Computed values

monoclinic ordered SnCdS0.5TeSe0.5 (space group Pm) by DFT-HSE06 -> computed E_gap 0.0 eV
trigonal TiSnS4 (space group P-3m1), +0.75% (0001) biaxial strain by HSE06+D3(BJ) -> computed E_gap 1.2 eV
monoclinic Ba4RhAsBrCl (space group P2/m), under uniaxial strain of +2% in the [010] direction by PBEsol0 -> computed E_gap 1.9 eV
tetragonal RuPdZn2 (space group P4/mmm) by DFT-PBEsol -> θD from the mean sound velocity 360.3 K
CsNa2SbSe3S (space group Cm) by DFT-PBEsol -> static relative permittivity 8
tetragonal Ca4BiSeSI (space group I-4m2) by HISS+SOC -> electron effective mass 0.31 m₀
CdHfN2 (space group I-42d) by DD-RSH-CAM -> computed E_gap 2.8 eV
tetragonal AuSbAs2 (space group I-42d) by MACE-MPA-0 (machine-learned potential) -> volume per atom 28 Å³ per atom
orthorhombic ordered Cd0.75Zn0.25S (space group Pmm2) by rSCAN (remark: doubtful: it includes the strain energy of another functional's geometry) -> formation energy per atom -0.8 eV per atom
Cu2AlSi2 (space group P-3m1) by DFT-PBEsol (remark: without LO-TO splitting) -> highest Γ-point phonon frequency 306 cm-1
tetragonal LaSc4 (space group I4/mmm) by DFT-PBEsol -> K0 48 GPa
monoclinic TiVMoSnS8 (space group P2/m) by r²SCAN+D3(BJ) -> magnetic moment per atom 0.2 μB/atom
monoclinic iridium(III) bromide (space group C2/m) by r²SCAN+rVV10 -> a-axis lattice constant 6.350 Å, b 11.00 Å, cell parameter along the c axis 6.318 Å, density ρ 6.851 g/cm^3, average nearest-neighbor distance ⟨dNN⟩ 2.490 Å, conventional unit cell angle β 108.4 deg [measured: a = 6.3, b = 10.98, c = 6.34 Å (X-ray diffraction, on the paper's own axes), density = 6.82 g/cm³ (monoclinic, 298 K)]
rhombohedral Mg5ZnTe3Se3 (space group R3) by DFT-r2SCAN -> static relative permittivity 8
orthorhombic ordered Sr0.25Ca0.75Te0.5S0.5 (space group Cmmm), -0.75% (001) biaxial strain by rVV10 -> computed Eg^dir 1.685 eV
tetragonal ordered Zn0.5Cd0.5Te (space group P-4m2), superlattice, 1/1 stacking by rMGGAC -> computed E_gap 2.2 eV
hexagonal HgSnS2 (space group P63mc) by rVV10 (remark: without LO-TO splitting) -> highest Γ-point phonon frequency 297 cm-1
tetragonal CaZnIn5 (space group P4/mmm) by PET-MAD-S 1.6 (machine-learned potential) -> minimum optical phonon frequency ω_min at the Γ point (imaginary modes negative) 46.15 cm-1
fluorite-type mercury(II) fluoride by optB88-vdW -> volume per atom 15 Å³ per atom [measured: volume = 14.17 Å³/atom (diffraction)]
monoclinic ordered GaAs0.8Sb0.2 (space group Cm) by GFN1-xTB (tight binding) -> K0 56 GPa
InGa3Sb2As2 (space group P3m1) by DFT (LDA) (remark: doubtful: it includes the strain energy of another functional's geometry) -> formation energy per atom -0.2 eV per atom
tetragonal Na4OBrI (space group I4mm) by DD-r²SCANH -> computed E_gap 5.0 eV
Hf2NiAl (space group Pmm2) by HISS -> volume per atom 17 Å³ per atom
tetragonal Pt2AuCu (space group P4/mmm), keeping the Ni2AuCu lattice by DFT-HSE06 -> minimum optical phonon frequency ω_min at the Γ point (imaginary modes negative) 129.4 cm-1